| Formula | Space group | Case | measured | Functional | Result |
|---|---|---|---|---|---|
| rhombohedral SrZrO3 | R3m, No. 160 | - | SrZrO3 (Pnma): volume 13.79 Å³/atom (diffraction) | DFT-PBEsol | average volume per atom 14.2 Å3/atom |
| monoclinic Ir3Rh | C2/m, No. 12 | shear strain of +2.25% between the [100] and [010] directions | - | DFT-r2SCAN | density of electronic states g(E) within roughly 0.2 eV on either side of the Fermi level 0.925 states/eV per atom |